Computed values

crystal & symmetry & system & theory & remark & result & observed \\
\hline
rock salt scandium phosphide & Fm3̄m, No. 225 & - & GGA-PBE & - & V/N 19 Å3/atom & volume = 18.74 Å³/atom (diffraction) \\
tetragonal Sr₂HfZrO₆ & P4/mbm, No. 127 & - & PBE0 & - & calculated band-gap energy 6.2 eV & - \\
monoclinic In₄NPAs₂ & Cm, No. 8 & +0.8% biaxial strain parallel to (001) & GGA-PBEsol & - & a-axis lattice constant 15.12 Å; unit-cell parameter b 4.101 Å; c-axis lattice parameter 7.014 Å; volumetric mass density 5.652 g/cm3; mean nearest-neighbor separation 2.389 Å; smallest first-neighbour distance of arsenic 2.563 Å & - \\
trigonal Sn₂SSe₃ & P3̄m1, No. 164 & P3̄m1 atomic arrangement with 12% mixed pairs & PBE+D3(BJ) & - & configurational energy (P3m1 ordering taken as zero) 0.196 meV atom⁻¹ & - \\
cubic LaAlO3 & Pm-3m & +3% biaxial strain in the (111) plane & GGA-PBEsol & - & minimum optical phonon frequency ω_min at the Γ point (imaginary modes negative) 99.35 cm-1 & - \\
LuAg & Pm-3m & - & MACE-MPA-0 (machine-learned potential) & - & Voigt–Reuss–Hill shear modulus 37.91 GPa; Young's modulus E in the Hill approximation 97.45 GPa; elastic tensor component C11 115.8 GPa; elastic tensor component C12 55.52 GPa; elastic tensor component C44 44.23 GPa; Voigt-Reuss-Hill Poisson ratio ν_VRH 0.285 & - \\
MnTe & Fm-3m & +0.5% biaxial strain in the (111) plane & GGA-PBEsol & not the ground state & a-axis lattice constant 5.600 Å; volumetric mass density 6.905 g/cm3; mean nearest-neighbor separation 2.800 Å; smallest first-neighbour distance of tellurium 2.800 Å; longest Te–neighbour distance in the first coordination sphere 2.800 Å; strain along the (111) plane normal -0.485 % & unstrained MnTe (hexagonal, P63/mmc): density = 6 g/cm³ (298 K) \\
monoclinic YGa₂AlN₄ & Pm, No. 6 & -1.6% biaxial strain parallel to (001) & HSE06@PBE & - & calculated band-gap energy 3.0 eV & - \\
monoclinic In₂SbBi & P2₁/m, No. 11 & +2.4% biaxial strain parallel to (001) & GGA-PBE & - & density of states N(E) averaged over approximately E_F ± 0.2 eV 0.302 states/eV per atom; average in-plane stress (tensile positive) 0.830 GPa & - \\
monoclinic WMo₃S₄Se₄ & Pm, No. 6 & -1% biaxial strain parallel to (001) & rev-vdW-DF2 & - & V/N 19 Å3/atom & - \\
tetragonal Li₂VSe₂ & P4̄m2, No. 115 & AFM, alternating (001) planes & HSE & - & highest spin magnetic moment among all atomic sites 2.609 Bohr magnetons & - \\
GaAlO3 & R-3 & - & PBE0 & - & calculated band-gap energy 6.5 eV & GaAlO3 (alloy, R-3c): band gap = 6.45 eV (film, XPS energy-loss onset) \\
orthorhombic InGaAlP₃ & C222, No. 21 & - & r2SCAN+SOC & - & calculated band-gap energy 1.8 eV & - \\
monoclinic Sr₃Ti₄Mn₂O₁₅ & C2/m, No. 12 & - & r²SCAN & - & highest spin magnetic moment among all atomic sites 2.870 Bohr magnetons & - \\
γ-tin nitride & - & - & GGA-PBEsol & - & volumetric mass density 7.400 g/cm3; mean nearest-neighbor separation 2.123 Å; a-axis lattice constant 9.045 Å; shortest Sn nearest-neighbor distance 2.098 Å & density = 7.42 g/cm³ (γ, spinel), a = 9.037 Å (powder, neutron diffraction) \\
orthorhombic Ba₂SrTi₃O₉ & Cmmm, No. 65 & - & vdW-DF-C09 & - & effective mass of electrons 0.56 m_0 & - \\